Calculated properties

Compound	Symmetry	Case	observed	Functional	Remark	Result
CdZnSr$_{4}$P$_{2}$As$_{2}$	Pm, no. 6	-	-	r2SCAN+D3(BJ)	-	formation energy -1.05 eV atom⁻¹
Zr$_{5}$Ta$_{2}$	I4/mmm, no. 139	-	-	r2SCAN	-	crystal density 8.902 g/cc; average nearest-neighbor distance 3.014 Å; lattice parameter a 3.335 Å; c-axis lattice parameter 27.44 Å; first-shell ⟨d⟩ at the Zr site 3.211 Å
lead metastannate	R-3, no. 148	-	PbSnO3 (Fd-3m): band gap = 2.8 eV (powder, UV-vis diffuse reflectance)	PBEsol	-	calculated bandgap 2.77 eV
AuLaSe$_{2}$	Pnnm, no. 58	-	-	HSE06	-	formation energy -1.47 eV atom⁻¹
InScO$_{3}$	Pmn2$_{1}$, no. 31	-	-	HSE06	-	CBM effective mass 0.34 mₑ
B2Al4P3As3	P3m1	-	-	r2SCAN+D4	-	CBM effective mass 0.19 mₑ
MgPo	F-43m	-	-	PET-MAD-S 1.6 (machine-learned potential)	without LO-TO splitting	highest-frequency Γ mode without LO–TO splitting 225 cm^-1
CdBa$_{3}$N$_{2}$O	P4/mmm, no. 123	on the lattice of Ba3CoN2O	-	HSE06	-	lowest optical-branch frequency at the BZ center (negative for an imaginary mode) 57.27 cm^-1
SnGeSi6	R3m	-	-	PBEsol	-	lowest optical-branch frequency at the BZ center (negative for an imaginary mode) 80.04 cm^-1; direction-averaged lattice contribution to the thermal conductivity at 300 K 34.29 W/m-K; κ$_{ph}$(300 K) perpendicular to the c axis 34.09 W/m-K; c-axis phonon thermal conductivity κ$_{ph}$ at T = 300 K 34.68 W/m-K; lattice thermal conductivity (κ$_{xx}$ + κ$_{yy}$ + κ$_{zz}$)/3 at 300 K with one isotope per element 37.81 W/m-K
NiPt$_{2}$Ge	Fmmm, no. 69	-	-	HSE06	-	formation energy -0.42 eV atom⁻¹
ZrTiHf$_{2}$N$_{4}$	P2/m, no. 10	-	-	MACE-MPA-0 (machine-learned potential)	-	bulk elastic modulus 264 GPa
Ba2HFI2	No. 115	+1.6% [110] uniaxial strain, lateral dimensions fixed	-	LDA	-	calculated bandgap 3.34 eV